| Formula | Symmetry | Case | Method | Result | experimental value |
|---|---|---|---|---|---|
| tetragonal BaO2 | I4/mmm | -1.5% biaxial strain in the (110) plane | HSEsol | calculated Eg 3.59 eV | - |
| rock-salt CsF | Fm-3m | +1.6% uniaxial strain along [001] | rSCAN | volume per atom 27.4 Å^3/atom | unstrained CsF (Fm-3m): volume = 27.11 Å³/atom (diffraction) |